crystal & symmetry & theory & volume [Å^3/atom] & measured \\
\hline
spinel MoNa$_{2}$O$_{4}$ & - & r²SCAN+U & 13.3 & volume = 13.50 Å³/atom (298 K, diffraction) \\
SnAcI & P$\bar{3}$m1, no. 164 & r²SCAN+rVV10 & 39.8 & - \\